Within r²SCAN, AuSb2 [Pnnm] is found to have a mean atomic volume of 26.5 Å^3/atom. Measurements on AuSb2 (Fm-3m) find a volume of 24.57 Å³/atom (diffraction). Within r2SCANh, monoclinic Mg2ZnN2 [No. 12] is found to have a mean atomic volume of 13.2 Å^3/atom. rutile HfO2 [No. 136] was studied in r2SCAN+rVV10, where its mean atomic volume equals 12.5 Å^3/atom. Measurements on HfO2 (P21/c) find a volume of 11.53 Å³/atom (diffraction). Within MACE-MPA-0 (machine-learned potential), orthorhombic ScPtPdIn [No. 44] is found to have a mean atomic volume of 17.9 Å^3/atom.